Calculated properties

formula	space group	system	theory	remark	result	expt.
MgTaRu2	Fm-3m, cubic	-	DFT-r2SCAN	without LO-TO splitting	top optical phonon 333 cm⁻¹	-
BaMnWO6	P312, trigonal	+2% uniaxial strain along [11-20]	WC	-	largest spin moment on one atom 2.650 μB	-
RuCoPbO6	P312, trigonal	-	PBEsol+DMFT	-	largest lasting moment of a d shell in the paramagnet 1.176 μB; largest instantaneous moment of a d shell 1.985 μB	-
Rb2AuBi	Cmcm, orthorhombic	-	PET-OMat-S (machine-learned potential)	-	volume 42 Å³ per atom	-
AlB4N5	I-4m2, tetragonal	-	LAK	doubtful: it includes the strain energy of another functional's geometry	energy of formation -1.1 eV per atom	-
YPtAs	P6_3mc, hexagonal	-	DFT-PBEsol	without LO-TO splitting	top optical phonon 219 cm⁻¹	-
AgIn3Sb2Te2	P-4m2, tetragonal	+2% biaxial strain in the (001) plane	GAM	-	lowest optical phonon at the zone centre (negative if imaginary) 29.30 cm⁻¹	-
AgCu8	I4/mmm, tetragonal	+2.4% biaxial strain in the (001) plane	EAM (force field)	-	volume 13 Å³ per atom	-
Ga8N5P3	P3m1	-	DFT-r2SCAN	-	volume 14 Å³ per atom	-
Ba2AlNbO6	Fm-3m, cubic	-2.4% uniaxial strain along [111]	DFT-HSE06	-	calculated band gap 4.4 eV	-
ZrIrCoAl	F-43m	-	DFT-HSE06	-	energy of formation -1.0 eV per atom	-
PbCdSn2Sb4	I-4, tetragonal	+0.8% biaxial strain in the (001) plane	DFT-r2SCAN	without LO-TO splitting	top optical phonon 169 cm⁻¹	-
ZrFe2Ga	Fm-3m, cubic	-	r2SCAN+SOC	-	calculated band gap 0.0 eV	-
Ag2CdSiSe2Te2	C2	-	DFT-r2SCAN	-	shear modulus (Hill average) 14.48 GPa; Young's modulus (Hill average) 39.31 GPa; Poisson's ratio (Hill average) 0.358; longitudinal speed of sound in a polycrystal 3.413 km/s; transverse speed of sound in a polycrystal 1.606 km/s	-
CdPbSe2	P4/mmm	-	MS2	-	energy of formation -0.4 eV per atom	-
Ga2MoWO8F2	P-4m2, tetragonal	-1.6% uniaxial strain along [100]	DFT-PBEsol	-	calculated smallest direct gap 3.271 eV	-
Pd	-	-0.8% biaxial strain in the (110) plane	LAK	-	volume 16 Å³ per atom	unstrained Pd (Fm-3m): volume 14.75 Å³/atom (diffraction)
La2Se2Po	C2/m	-	DFT-PBEsol	-	highest zone-centre vibration of the computed cell 173.5 cm⁻¹	-
BeZn4S4Se	R3m, rhombohedral	-	r2SCAN0	-	calculated smallest direct gap 4.075 eV	-
ZrPdNiGa	F-43m, cubic	-	mBEEF	-	energy of formation -0.7 eV per atom	-
AgCuSn4	P4/mmm, tetragonal	-	MACE-MPA-0 (machine-learned potential)	-	volume 25 Å³ per atom	-
D03 Fe3Ge	-	-	CHGNet 0.3.0 (machine-learned potential)	-	volume 12 Å³ per atom	Fe3Ge (P63/mmc): volume 12.21 Å³/atom (diffraction)
BaSr5Si2O10	Fmm2, orthorhombic	-	DFT-r2SCAN	-	calculated smallest direct gap 4.317 eV	-
WRh2	Cmcm, orthorhombic	-	DFT-r2SCAN	-	electron-phonon coupling constant λ 0.447; electrons' mean free path at 300 K 4.748 nm	-
Au2B2STe2Se	C2	-	DFT-PBEsol	-	calculated smallest direct gap 0.480 eV	-
TaRh2Cu	Fm-3m, cubic	-	optB86b-vdW	-	density of states within about 0.2 eV of the Fermi level 0.267 states/eV per atom; mean Fermi velocity 4.649 10⁵ m/s	-
Cu4ZnGe2	P4/mmm, tetragonal	-	vdW-DF3-opt2	-	density of states within about 0.2 eV of the Fermi level 0.255 states/eV per atom	-
Cd7S2Se2Te3	R3m, rhombohedral	-	Stillinger-Weber (force field)	without LO-TO splitting	top optical phonon 347 cm⁻¹	-
Ca3Ag2Al	Cmmm, orthorhombic	-	PET-MAD-S 1.6 (machine-learned potential)	-	volume 25 Å³ per atom	-
Na3Ta2NbO9	Cmmm, orthorhombic	-	SevenNet-l3i5 (machine-learned potential)	-	energy of formation -2.6 eV per atom	-
AlP	P4_2/mnm, tetragonal	+3% uniaxial strain along [001], other dimensions held	DFT-PBEsol	-	energy relative to the unstrained cell 9.119 meV/atom; uniaxial stress, positive in tension 4.500 GPa	-
Mg2CdHgTe4	P3m1, trigonal	-	WC	-	energy of formation -0.5 eV per atom	-